{"formula": "barium copper scandium telluride (BaCuScTe₃)", "sg": "Cmcm", "xc": "strained cells' levels (r2SCAN, without spin-orbit coupling)", "deformation potential Ξ of the conduction band [eV]": 1.2}
{"formula": "YSn₂ intermetallic", "sg": "Cmmm", "xc": "r2SCAN meta-GGA", "total magnetic moment per atom [μ_B/atom]": 0.00}
{"formula": "iridium telluride (IrTe₂)", "sg": "P3̄m1", "xc": "vdW-DF-cx", "E_form [eV/atom]": -0.23}
{"formula": "CsSbS₂(100)", "sg": "P2₁/c", "xc": "r2SCAN+rVV10", "ionisation energy [eV]": 4.87}
{"formula": "Mn2AlCr3S8", "sg": "R-3m", "xc": "HSE06 hybrid DFT", "theoretical minimum direct band gap [eV]": 2.48}
{"formula": "MgBeSi₂As₄", "sg": "I4̄", "case": "temperature: 900, bands: hse06, carriers: holes, doping: 19", "xc": "phonons at Γ and the response to a field (r2SCAN)", "ε_static as supplied to AMSET": 11.1, "effective polar-mode energy E_po [meV]": 49}
{"formula": "V₂SnC MAX phase", "sg": "P6₃/mmc", "xc": "r2SCAN meta-GGA", "bulk modulus B [GPa]": 138}
{"formula": "SrGaSbO₅", "sg": "P1̄", "xc": "r2SCAN meta-GGA", "calculated density [g/cm³]": 5.59, "formation energy ΔE_cp relative to the most competing phases [meV/atom]": -10, "cohesive energy of the solid [eV/atom]": 4.94}
{"formula": "scandium niobium silicide (ScNbSi)", "sg": "P4/nmm", "xc": "r2SCAN meta-GGA", "E_form [eV/atom]": -0.69}
{"formula": "double perovskite Ba₂MgWO₆", "sg": "Fm3̄m", "xc": "r2SCAN meta-GGA", "bulk modulus B [GPa]": 135, "experiment": "bulk modulus = 137 GPa (powder, high-pressure equation of state)"}
{"formula": "tantalum vanadium carbide (TaVC)", "sg": "P2/m", "xc": "r2SCAN+rVV10", "calculated density [g/cm³]": 11.03, "formation energy ΔE_cp relative to the most competing phases [meV/atom]": 34, "cohesive energy of the solid [eV/atom]": 7.61, "DOS(E_F) [per eV per atom]": 0.33}
{"formula": "V2O3", "sg": "C2/c", "xc": "r2SCAN+U", "maximum atomic magnetic moment μ_max [μ_B]": 1.46, "magnetization [T]": 0.00, "energy advantage of parallel spin alignment over the best alternative arrangement [meV per magnetic atom]": -28, "experiment": "ordered moment = 1.2 μB (monoclinic, for V, antiferromagnetic phase)"}
{"formula": "manganese gallium selenide (MnGa₂Se₄)", "sg": "I4̄", "xc": "r2SCAN+rVV10", "E_form [eV/atom]": -0.77}
{"formula": "silver zinc gallium sulfide (AgZn₂GaS₄)", "sg": "I4̄2m", "xc": "HSE06 hybrid DFT", "HSE06 conduction-band complexity factor": 1, "HSE06 conduction-band effective mass in the light-mass direction [m_0]": 0.20, "effective mass m* of electrons along the axis of largest mass from the HSE06 hybrid functional [m_0]": 0.21, "minimum vertical separation between the two lowest conduction bands near the CBM (HSE06) [eV]": 1.33, "assured Fermi surface complexity factor for electrons from HSE06": 1, "assured electron density-of-states effective mass (HSE06) [m_0]": 0.20}
{"formula": "barium zinc oxide (Ba₄ZnO)", "sg": "Immm", "xc": "r2SCAN meta-GGA", "remark": "the magnetic order is undecided", "total magnetic moment per atom [μ_B/atom]": 0.05}
{"formula": "2H-TaSe2", "sg": "P63/mmc", "xc": "optB86b-vdW", "total magnetic moment per atom [μ_B/atom]": 0.00}
{"formula": "Y2Zr2Rh", "sg": "I4/mmm", "xc": "r2SCAN meta-GGA", "remark": "the magnetic order is undecided", "maximum atomic magnetic moment μ_max [μ_B]": 0.24, "magnetization [T]": 0.13, "absolute value of the spin polarization at E_F [%]": 28, "energy advantage of parallel spin alignment over the best alternative arrangement [meV per magnetic atom]": 3}
{"formula": "Li₄CrCl₆F", "sg": "R3", "xc": "r2SCAN+U", "remark": "the magnetic order is undecided", "maximum atomic magnetic moment μ_max [μ_B]": 2.75, "magnetization [T]": 0.00, "energy advantage of parallel spin alignment over the best alternative arrangement [meV per magnetic atom]": 0.0}
{"formula": "hafnium tin oxide (HfSnO₃)", "sg": "R3̄", "case": "(0001) slab", "xc": "r2SCAN+rVV10", "ionisation energy [eV]": 5.27}
{"formula": "La₂Au intermetallic", "sg": "Pnma", "xc": "r2SCAN+D4", "atomic volume [Å^3/atom]": 30.2}
{"formula": "PuB₂C", "sg": "R3̄m", "xc": "r2SCAN, at 300 K with vibrations", "r2SCAN volume at 300 K including vibrational effects [Å^3/atom]": 11.60}
{"formula": "Na3HgF7", "sg": "P1", "xc": "r2SCAN meta-GGA", "calculated density [g/cm³]": 3.54, "formation energy ΔE_cp relative to the most competing phases [meV/atom]": 71, "cohesive energy of the solid [eV/atom]": 2.94}
{"formula": "lanthanum copper antimonide (La₄Cu₅Sb₈)", "sg": "P4mm", "xc": "r2SCAN meta-GGA", "mean imaginary relative permittivity ε″ due to interband transitions in the 800–2500 nm range": 14.2, "mean absorption cross section per unit volume of a small sphere in water at wavelengths from 700 to 1350 nm [μm² per μm³]": 5.9, "mean absorption cross section per unit volume of a small sphere in water at wavelengths from 400 to 700 nm [μm² per μm³]": 13.3}
{"formula": "La₁₁Ni₄Zn₉ intermetallic", "sg": "Cmmm", "xc": "r2SCAN+rVV10", "calculated density [g/cm³]": 6.92, "formation energy ΔE_cp relative to the most competing phases [meV/atom]": -5, "cohesive energy of the solid [eV/atom]": 3.71, "DOS(E_F) [per eV per atom]": 0.73}